{"formula": "MgAlGaHfO6", "sg": "R3", "xc": "r2SCAN+rVV10", "cell volume per atom [Å³/atom]": 10}
{"formula": "intermetallic Fe3Sn", "sg": "P63/mmc, hexagonal", "case": "(10-10) plane strained biaxially by +1%", "measured": "unstrained Fe3Sn (P63/mmc): saturation moment per atom = 1.7 μB (single crystal, 2 K, SQUID magnetometry)", "xc": "PBEsol", "magnetic moment per atom [μ_B/atom]": 1.6}
{"formula": "CrAsS4", "sg": "C2/m, monoclinic", "case": "input structure: variant 2 in space group C2/m", "xc": "TASK", "magnetic moment per atom [μ_B/atom]": 0.4}
{"formula": "Hg4STe3", "sg": "P3m1", "xc": "Stillinger-Weber (force field)", "c44 [GPa]": 14.26, "Voigt-Reuss-Hill Poisson ratio ν_VRH": 0.349, "polycrystalline longitudinal elastic wave velocity vl [km/s]": 2.915, "isotropic aggregate VS [km/s]": 1.403, "θD from the mean sound velocity [K]": 149.0}
{"formula": "magnesium indium selenide Mg4InSe5", "sg": "I4/mmm, tetragonal", "xc": "PBEsol", "cell volume per atom [Å³/atom]": 21}
{"formula": "ordered SnSe0.25S0.75", "sg": "Pm, monoclinic", "measured": "SnSe0.25S0.75 (alloy, orthorhombic, Pnma): smallest direct gap = 1.2 eV (film, UV-Vis transmission)", "xc": "evGW0@r2SCAN", "calculated band gap [eV]": 0.6}
{"formula": "thallium cadmium chromium bromide TlCdCrBr6", "sg": "P312, trigonal", "xc": "rSCAN", "largest atomic spin magnetic moment [μB]": 2.816}
{"formula": "C3S8", "sg": "P-1, triclinic", "xc": "r2SCAN+D3(BJ)", "lowest zone-center optical phonon frequency (negative if imaginary) [cm^-1]": 37.93}
{"formula": "magnesium lead tin sulfide MgPb2SnS4", "sg": "C2/m, monoclinic", "xc": "PET-OMat-S (machine-learned potential)", "bulk elastic modulus [GPa]": 53}
{"formula": "intermetallic FeNi9Zn2", "sg": "P4/mmm, tetragonal", "case": "at a pressure of 2.5 GPa", "xc": "r2SCAN", "magnetic moment per atom [μ_B/atom]": 0.6}
{"formula": "Li3N", "sg": "P6/mmm", "case": "+1% biaxial strain in the (0001) plane", "xc": "HSE06", "calculated Eg (direct) [eV]": 2.201}
{"formula": "PNi2GaO6", "sg": "R3, rhombohedral", "xc": "MACE-MPA-0 (machine-learned potential)", "cell volume per atom [Å³/atom]": 9}
{"formula": "magnesium cadmium zinc oxide Mg3CdZn3O7", "sg": "R3m, rhombohedral", "case": "(0001) plane strained biaxially by +1.2%", "xc": "r2SCAN", "out-of-plane strain normal to (0001) [%]": -0.859}
{"formula": "alpha-GeTe", "case": "+3% [1-100]/[11-20] shear strain", "xc": "MACE-MPA-0 (machine-learned potential)", "elastic strain energy [meV per atom]": 2.101, "shear stress [GPa]": 0.786}
{"formula": "intermetallic ZrMo5", "sg": "Cmmm, orthorhombic", "xc": "PBEsol", "DOS within ~0.2 eV of EF [states/eV per atom]": 0.493, "GH [GPa]": 100.5, "E_Hill [GPa]": 264.4, "Voigt-Reuss-Hill Poisson ratio ν_VRH": 0.315, "polycrystalline longitudinal elastic wave velocity vl [km/s]": 6.153, "isotropic aggregate VS [km/s]": 3.198}
{"formula": "intermetallic TiCu2", "sg": "Cmcm, orthorhombic", "case": "under uniaxial strain of -0.75% in the [001] direction", "xc": "PBEsol", "cell volume per atom [Å³/atom]": 13}